DFT results

crystal	symmetry	case	theory	remark	result	experiment
InAgO	Cmme	-	PBEsol	-	electronic density of states near the Fermi level (within about 0.4 eV) 0.137 states/eV per atom	-
Ni3GeSi2	Pmm2	-1% biaxial strain in the (001) plane	PBE	-	electronic density of states near the Fermi level (within about 0.4 eV) 0.304 states/eV per atom; strain energy per atom 2.322 meV per atom; mean in-plane stress (negative in compression) -2.951 GPa	-
RuFeTe2Se2	P2/m	-	PBE	doubtful	formation energy -0.25 eV per atom	-
full-Heusler CrCo2Al	-	-	r²SCAN	-	electronic density of states near the Fermi level (within about 0.2 eV) 0.598 states/eV per atom; Fermi velocity averaged over the Fermi surface 2.095 10⁵ m/s; spin polarisation of the electronic states near the Fermi level 94.77 %; maximum spin magnetic moment on a single atom 1.614 μB	-
ZnSe	P4/nmm	-	r²SCAN+rVV10	-	atomic volume 22.4 A^3/atom	ZnSe (F-43m): volume 22.55 Å³/atom (diffraction)
RuNiCu2	Cm	(100) in-plane biaxial strain of +1%	PBE	-	atomic volume 12.4 A^3/atom	-
ordered Sn0.5Ge0.5S	-	free-standing 2D crystal	PBEsol	-	average nearest-neighbour interatomic distance 2.461 Å; z_max − z_min of the atomic positions 2.682 Å; a-axis lattice constant 3.861 Å; lattice constant b 4.144 Å; mean first-shell distance at the S site 2.677 Å	-
BiRuO3	R3c	-	MACE-MPA-0 (machine-learned potential)	-	Voigt–Reuss–Hill shear modulus 36.33 GPa; Young's modulus E in the Hill approximation 99.24 GPa; elastic modulus C11 211.5 GPa; elastic modulus C12 155.1 GPa; elastic modulus C13 92.69 GPa; elastic modulus C33 116.0 GPa	-
PbTiSe3	-	free-standing 2D crystal	HSEsol	doubtful: this k-mesh is coarse for a metal	work function 5.92 eV	-
ordered Si0.5Ge0.5	Imm2	-	PBE	-	a-axis lattice constant 3.967 Å; lattice constant b 3.973 Å; unit-cell edge length c 16.82 Å; volumetric mass density 3.785 g cm⁻³; average nearest-neighbour interatomic distance 2.415 Å; closest interatomic contact involving silicon 2.389 Å	-
ordered In0.25Ga0.5Al0.25P	Cm	-	LDA	-	volumetric mass density 4.006 g cm⁻³; average nearest-neighbour interatomic distance 2.362 Å; a-axis lattice constant 14.48 Å; lattice constant b 3.884 Å; unit-cell edge length c 6.746 Å; β (conventional cell) 117.7 deg	-
GaB3N2P2	Cm	(001) in-plane biaxial strain of +1%	PBE+D3(BJ)	-	maximum distance from B to its first-shell neighbors 1.676 Å; strain perpendicular to the (001) plane -0.540 %	-